First-principles data

## VTaCSi (R3m)
DFT-PBEsol results
atomic volume: 13 A^3/atom

## CoIrNi₂Si₄ (No. 6), +1.5% biaxial strain in the (001) plane
GFN1-xTB (tight binding) results
remark: doubtful: it relaxed to a cell whose proportions differ from the given one's by over 8%
atomic volume: 14 A^3/atom

## AlN₄P₃ (No. 44)
PBE+D3(BJ) results
atomic volume: 10 A^3/atom

## CdO₄SnZn (No. 51), +1.5% uniaxial strain along [001]
DFT-PBEsol results
atomic volume: 13 A^3/atom

## AsBrMg₂ (No. 160), at 2 GPa
revTPSS results
atomic volume: 27 A^3/atom

## KNb₂O₆Sc (No. 123), at 10 GPa
DFT-PBE results
atomic volume: 12 A^3/atom

## Sn₂V (No. 70)
DFT-r2SCAN results
atomic volume: 20 A^3/atom
observed: volume = 20.24 Å³/atom (diffraction)

## CoMnTi₂ (No. 123)
DFT (LDA) results
atomic volume: 12 A^3/atom

## stranskiite (As₂CuO₈Zn₂), +2.25% biaxial strain in the (010) plane
DFT-PBEsol results
atomic volume: 12 A^3/atom
observed: unstrained As2CuO8Zn2 (P-1): volume = 12.06 Å³/atom (diffraction)

## AuNiSn₂ (No. 187)
PET-OMat-S (machine-learned potential) results
atomic volume: 20 A^3/atom

## CaMgO₂ (No. 156)
DFT-PBEsol results
atomic volume: 15 A^3/atom

## AlC₂GeTi₄ (No. 187), +2.4% biaxial strain in the (0001) plane
DFT-PBEsol results
atomic volume: 14 A^3/atom